First-principles data

We ran DFT-PBE on Ni2SiO4 (Fd-3m) (spin-polarized, FM) and found that its ΔE_f is -1.46 eV/atom. As measured, Ni2SiO4 (Fd-3m) has a formation enthalpy of -1390 kJ/mol (powder, 298.15 K).

We ran DFT-PBEsol on NbRbF3 (Pm-3m) (at p = 12 GPa) and found that its volume is 14.3 Å3/atom.

When NbHfCo4Si4 (Cmmm) (biaxially strained by +2.4% in the (010) plane, cell otherwise fixed) is calculated with DFT-PBE, the density of states within about 0.2 eV of the Fermi energy is 0.604 states/eV per atom, the E_strain is 19.89 meV atom⁻¹ and the ⟨σ_∥⟩ (tension positive) is 9.607 GPa.

We ran DFT-PBE on B5AlN6 (R3) (+2% uniaxial strain along [0001]) and found that its calculated E_gap is 5.21 eV.

We ran DFT-PBE on MoVSe4 (Cmmm) and found that its volume is 21.2 Å3/atom.

We ran PBE+D3(BJ) on VOF3 (P21/c) (+1.5% biaxial strain in the (010) plane) and found that its volume is 14.2 Å3/atom. In the lab, unstrained VOF3 (P21/c) shows a volume of 13.02 Å³/atom (183 K, diffraction).

We ran PBE0 on Bi2Mg2Ba (P-3m1) ((0001) in-plane biaxial strain of -3%) and found that its calculated E_gap is 1.63 eV.

When CuBr-IV (P4/nmm) ((001) in-plane biaxial strain of +0.75%) is calculated with PBE+D3(BJ) (remark: doubtful: the cell may not be fully relaxed), the wavenumber of the lowest-lying optical phonon at the Brillouin zone centre (negative if imaginary) is 59.69 1/cm, the direction-averaged optical dielectric constant is 5.523 and the orientationally averaged refractive index in the long-wavelength limit is 2.350. Experiment gives unstrained CuBr (F-43m) a refractive index of 2.16 (at 535 nm). Experiment gives unstrained CuBr (γ, F-43m) an electronic permittivity of 4.06 (298 K).

We ran DFT-PBEsol on CoPt3Si4 (P21/m) ((010) in-plane biaxial strain of +2%) and found that its distance from Si to its farthest first-shell neighbor is 3.097 Å and its perpendicular strain ε_⊥ along the (010) normal is -2.332 %.

When ReMoS4 (P-6m2) is calculated with rev-vdW-DF2, the volume is 17.7 Å3/atom.

We ran DFT-PBEsol on V2Nb3Ta3N8 (P3m1) (uniaxial strain ε = -1% along [11-20]) and found that its volume is 10.1 Å3/atom.

When SnO2 (P42/nmc) is calculated with PW91, the volume is 11.8 Å3/atom. When SnO2 (P42/mnm) is measured, the volume is 11.92 Å³/atom (diffraction).

When Mg3Ti2O7 (Cmc21) (+2.4% biaxial strain in the (001) plane) is calculated with DFT-PBEsol (remark: doubtful), the hole effective mass m_h* harmonically averaged over directions is 1.061 m_0.

When Sn3ZrS8 (R-3m) is calculated with DFT-PBEsol (remark: doubtful: it includes the strain energy of another functional's geometry), the ΔE_f is -0.67 eV/atom.

We ran DFT-PBEsol on chalcopyrite CdSiAs2 and found that its length of lattice vector a is 5.884 Å, its cell length c is 10.98 Å, its crystallographic density D_x is 5.074 g/cm^3 and its mean distance to the closest neighbouring atom is 2.434 Å. In the lab, CdSiAs2 (I-42d) shows a = 5.884, c = 10.882 Å (chalcopyrite, 298 K) and a density of 5.12 g/cm³ (chalcopyrite, 298 K, X-ray).

When InScO3 (C2/m) is calculated with SevenNet-0 (machine-learned potential), the ΔE_f is -2.53 eV/atom.

We ran DFT-PBE on Ag2Pd (Immm) (at p = 6 GPa) and found that its volume is 16.1 Å3/atom.

When Si2GeO6 (C2) ((001) in-plane biaxial strain of +2.25%) is calculated with LAK, the calculated E_gap is 5.22 eV.

When GaIn2AlAs4 (P-42m) (uniaxial strain ε = -0.8% along [001]) is calculated with DFT (r2SCAN), the wavenumber of the lowest-lying optical phonon at the Brillouin zone centre (negative if imaginary) is 55.36 1/cm.

When wurtzite CdS (P63mc) (at 4 GPa) is calculated with HSE06@PBE, the calculated E_gap is 2.17 eV. Experimentally, CdS (wurtzite, P63mc) at ambient pressure has a band gap of 2.42 eV (at Γ).

We ran DFT-PBEsol on Hf2Zr2C3N (R-3m) (-2.4% biaxial strain in the (0001) plane) and found that its length of lattice vector a is 3.186 Å, its cell length c is 32.33 Å, its crystallographic density D_x is 10.33 g/cm^3, its mean distance to the closest neighbouring atom is 2.267 Å, its shortest C–neighbor distance in the first coordination shell is 2.257 Å and its distance from C to its farthest first-shell neighbor is 2.296 Å.

When VTi3Hf2N6 (Cm) (uniaxial strain ε = +1% along [001]) is calculated with DFT-PBEsol, the volume is 10.0 Å3/atom.

When SnGe2SiO8 (Pmmm) is calculated with hybrid DFT (HSE06), the calculated direct gap E_g,dir is 3.086 eV.

When GaIn3Pt2 (P-4m2) is calculated with DFT-PBE, the calculated E_gap is 0.00 eV.

We ran SCAN on PdRh (P4/mmm) (uniaxial strain ε = -1.2% along [110]) and found that its density of states within about 0.2 eV of the Fermi energy is 1.629 states/eV per atom, its avg. Fermi velocity v_F is 3.800 10⁵ m/s, its E_strain is 1.500 meV atom⁻¹ and its tension-positive uniaxial stress is -2.415 GPa.

When Al6RhIr (P-6m2) is calculated with vdW-DF-cx, the density of states within about 0.2 eV of the Fermi energy is 0.272 states/eV per atom.

We ran DFT-PBE on BAlSb2 (P-4m2) (uniaxial strain ε = +2.4% along [110]) (remark: without LO-TO splitting) and found that its highest Γ-point phonon frequency is 501 1/cm.

When CoPdLa2Si4 (Amm2) (at p = 16 GPa) is calculated with DFT-PBEsol, the length of lattice vector a is 6.264 Å, the cell parameter along the b axis is 3.837 Å, the cell length c is 10.87 Å, the crystallographic density D_x is 7.060 g/cm^3, the mean distance to the closest neighbouring atom is 2.436 Å and the shortest Pd–neighbor distance in the first coordination shell is 2.378 Å.

When Ge7Si3 (R3m) (at p = 0.5 GPa) is calculated with DFT-PBE, the hole effective mass m_h* harmonically averaged over directions is 0.075 m_0.

When B3 BeSe is calculated with DFT-PBEsol, the volume is 16.9 Å3/atom.

We ran optB88-vdW on Ca2BiTaO6 (I4/m) (at 2 GPa) and found that its CBM effective mass is 0.61 m_0.

We ran DFT-PBEsol on Al3Mn6ZrAs3 (P-6m2) ((0001) in-plane biaxial strain of +1.5%) and found that its length of lattice vector a is 5.073 Å, its cell length c is 8.223 Å, its crystallographic density D_x is 6.583 g/cm^3, its mean distance to the closest neighbouring atom is 2.540 Å, its shortest As–neighbor distance in the first coordination shell is 2.497 Å and its distance from As to its farthest first-shell neighbor is 2.826 Å.